Q: What does r2SCAN+SOC give for CsCd2 (space group Imma)?
A: The near-Fermi-level density of states (DOS, window half-width ≈ 0.2 eV) is 0.690 states/eV per atom.

Task: estimate the HSEsol+SOC result for Ti3S3Se2Te (space group P3m1).
Answer: near-Fermi-level density of states (DOS, window half-width ≈ 0.2 eV) 0.207 states/eV per atom

Q: What does LDA (VWN) give for SrZn2In (space group F-43m)?
A: The near-Fermi-level density of states (DOS, window half-width ≈ 0.2 eV) is 0.364 states/eV per atom.

Task: estimate the LAK result for HfCu₄Pt (space group #216).
Answer: near-Fermi-level density of states (DOS, window half-width ≈ 0.2 eV) 0.387 states/eV per atom

Task: estimate the optPBE-vdW result for NiCu2 (space group I4/mmm) (-2.4% uniaxial strain along [110], other dimensions held).
Answer: near-Fermi-level density of states (DOS, window half-width ≈ 0.2 eV) 0.656 states/eV per atom, average Fermi velocity 4.553 10⁵ m/s, strain-induced change in total energy 4.347 meV/atom and axial stress under uniaxial loading (tensile positive) -4.853 GPa

Q: What does DFT (r2SCAN) give for RuPdSi₂ (space group #26)?
A: The near-Fermi-level density of states (DOS, window half-width ≈ 0.2 eV) is 0.138 states/eV per atom.

Q: What does DFT (PBEsol) give for HfPd3Zn2 (space group P4/mmm) (on the lattice of NbPd3Zn2)?
A: The near-Fermi-level density of states (DOS, window half-width ≈ 0.2 eV) is 0.364 states/eV per atom, the polarization-averaged intraband plasma energy is 5.675 eV, the ω_p (basal plane) is 5.583 eV, the intraband plasma frequency ω_p (E ∥ c) is 5.853 eV, the ρ × λ (directional average) is 11.42 10⁻¹⁶ Ω m² and the basal-plane ρλ is 11.19 10⁻¹⁶ Ω m².

Task: estimate the hybrid DFT (HSE06) result for AgCu₂Ti (space group #119).
Answer: near-Fermi-level density of states (DOS, window half-width ≈ 0.2 eV) 0.517 states/eV per atom and average Fermi velocity 3.984 10⁵ m/s

Q: What does SCAN+rVV10 give for B20 nickel monosilicide (-3% biaxial (001) strain at constant perpendicular cell length)?
A: The near-Fermi-level density of states (DOS, window half-width ≈ 0.2 eV) is 0.282 states/eV per atom, the strain-induced change in total energy is 29.84 meV/atom and the mean in-plane normal stress in the tension-positive convention is -16.87 GPa.

Q: What does r2SCAN+D3(BJ) give for Ca₂LaC₂ (space group #166) (in the Ca₂LaN₂ lattice)?
A: The near-Fermi-level density of states (DOS, window half-width ≈ 0.2 eV) is 1.460 states/eV per atom.

Q: What does GFN1-xTB (tight binding) give for Si₃C (space group #31) (-1.5% biaxial strain parallel to (100))?
A: The near-Fermi-level density of states (DOS, window half-width ≈ 0.2 eV) is 0.033 states/eV per atom, the strain-induced change in total energy is 5.890 meV/atom and the mean in-plane normal stress in the tension-positive convention is -4.050 GPa.

Task: estimate the DFT (PBEsol) result for CoPt₈ (space group #139).
Answer: near-Fermi-level density of states (DOS, window half-width ≈ 0.2 eV) 1.370 states/eV per atom, degree of spin polarisation around E_F -33.58 % and largest single-site spin moment (m_max) 2.117 Bohr magnetons

Q: What does r2SCAN-L give for Pd₃CuIn₂ (space group #123)?
A: The near-Fermi-level density of states (DOS, window half-width ≈ 0.2 eV) is 0.391 states/eV per atom.

Q: What does optB88-vdW give for BaMnP (space group #129)?
A: The near-Fermi-level density of states (DOS, window half-width ≈ 0.2 eV) is 0.696 states/eV per atom, the degree of spin polarisation around E_F is -34.03 % and the largest single-site spin moment (m_max) is 1.679 Bohr magnetons.

Q: What does DFT (PBEsol) give for ZrAuGe2 (space group P4/nmm) (on the lattice of ZrCuGe2)?
A: The near-Fermi-level density of states (DOS, window half-width ≈ 0.2 eV) is 0.388 states/eV per atom.

Q: What does DFT (PBEsol) give for Hf₂Ti₂As (space group #164) (remark: doubtful: the average over energy may be far from the value at the Fermi level itself, and can even change the other way)?
A: The near-Fermi-level density of states (DOS, window half-width ≈ 0.2 eV) is 0.884 states/eV per atom.

Q: What does optB88-vdW give for dicobalt boride (space group #140) (+0.8% biaxial strain parallel to (001))?
A: The near-Fermi-level density of states (DOS, window half-width ≈ 0.2 eV) is 1.092 states/eV per atom, the degree of spin polarisation around E_F is -50.46 % and the largest single-site spin moment (m_max) is 0.936 Bohr magnetons.
Experiment gives unstrained Co2B (tetragonal CuAl2-type, I4/mcm) an ordered moment of 0.8 μB (for Co).

Task: estimate the DFT (r2SCAN) result for L21 VRu₂Si (under an applied pressure of 5 GPa) (remark: not the ground state).
Answer: near-Fermi-level density of states (DOS, window half-width ≈ 0.2 eV) 0.536 states/eV per atom, average Fermi velocity 2.185 10⁵ m/s, degree of spin polarisation around E_F 99.11 % and largest single-site spin moment (m_max) 1.023 Bohr magnetons

Q: What does AM05 give for ZrMo3CN3 (space group P3m1) (on the lattice of TiMo3CN3)?
A: The near-Fermi-level density of states (DOS, window half-width ≈ 0.2 eV) is 0.370 states/eV per atom.

Q: What does hybrid DFT (HSE06) give for antiperovskite Ni₃CuN?
A: The near-Fermi-level density of states (DOS, window half-width ≈ 0.2 eV) is 0.669 states/eV per atom.

Q: What does rSCAN give for CdZnGe2Bi4 (space group I-4) (-4.5% biaxial strain in the (001) plane)?
A: The near-Fermi-level density of states (DOS, window half-width ≈ 0.2 eV) is 0.102 states/eV per atom.

Q: What does hybrid DFT (HSE06) give for ordered GaP₀.₅Sb₀.₅ (space group #156)?
A: The near-Fermi-level density of states (DOS, window half-width ≈ 0.2 eV) is 0.013 states/eV per atom.

Q: What does r2SCAN+SOC give for Pt₅In (space group #189) (-1.6% biaxial strain parallel to (0001))?
A: The near-Fermi-level density of states (DOS, window half-width ≈ 0.2 eV) is 0.836 states/eV per atom, the strain-induced change in total energy is 7.980 meV/atom and the mean in-plane normal stress in the tension-positive convention is -5.291 GPa.

Task: estimate the DFT (r2SCAN) result for SrPt₂Cd₃ (space group #191).
Answer: near-Fermi-level density of states (DOS, window half-width ≈ 0.2 eV) 0.370 states/eV per atom, polarization-averaged intraband plasma energy 6.254 eV, ω_p (basal plane) 5.176 eV, intraband plasma frequency ω_p (E ∥ c) 7.984 eV, ρ × λ (directional average) 12.19 10⁻¹⁶ Ω m² and basal-plane ρλ 16.14 10⁻¹⁶ Ω m²

Q: What does AM05 give for Nb3Ru (space group Fm-3m)?
A: The near-Fermi-level density of states (DOS, window half-width ≈ 0.2 eV) is 0.547 states/eV per atom and the average Fermi velocity is 5.529 10⁵ m/s.

Task: estimate the r2SCAN+rVV10 result for MnIr₂ (space group #65) (under uniaxial strain of +3.6% in the [010] direction, other dimensions fixed).
Answer: near-Fermi-level density of states (DOS, window half-width ≈ 0.2 eV) 0.955 states/eV per atom, degree of spin polarisation around E_F 53.26 %, largest single-site spin moment (m_max) 3.554 Bohr magnetons, strain-induced change in total energy 21.93 meV/atom and axial stress under uniaxial loading (tensile positive) 13.41 GPa

Q: What does LDA (VWN) give for TaVNi₆ (space group #65) (+2% [100] uniaxial strain)?
A: The near-Fermi-level density of states (DOS, window half-width ≈ 0.2 eV) is 0.562 states/eV per atom.

Q: What does OFR2 give for Hf2Ge (space group I4/mcm) (+1% uniaxial strain along [110], other dimensions held)?
A: The near-Fermi-level density of states (DOS, window half-width ≈ 0.2 eV) is 0.355 states/eV per atom, the strain-induced change in total energy is 1.345 meV/atom and the axial stress under uniaxial loading (tensile positive) is 2.521 GPa.

Q: What does SOGGA give for indium(III) phosphide (space group #87) (under an applied pressure of 2 GPa) (remark: doubtful)?
A: The near-Fermi-level density of states (DOS, window half-width ≈ 0.2 eV) is 0.367 states/eV per atom.

Q: What does DFT (r2SCAN) give for LiO8 (space group Cm) (remark: doubtful: the cells may differ in a second way, such as a distortion that only some of them made, so their differences needn't come from the stated change)?
A: The near-Fermi-level density of states (DOS, window half-width ≈ 0.2 eV) is 0.269 states/eV per atom.

Task: estimate the r2SCAN+SOC result for Sr₂PtPd₃ (space group #166).
Answer: near-Fermi-level density of states (DOS, window half-width ≈ 0.2 eV) 0.467 states/eV per atom

Task: estimate the DFT (r2SCAN) result for TaIr₂Cu (space group #139).
Answer: near-Fermi-level density of states (DOS, window half-width ≈ 0.2 eV) 0.478 states/eV per atom, average Fermi velocity 5.708 10⁵ m/s, polarization-averaged intraband plasma energy 5.754 eV, ω_p (basal plane) 4.768 eV, intraband plasma frequency ω_p (E ∥ c) 7.339 eV and ρ × λ (directional average) 9.841 10⁻¹⁶ Ω m²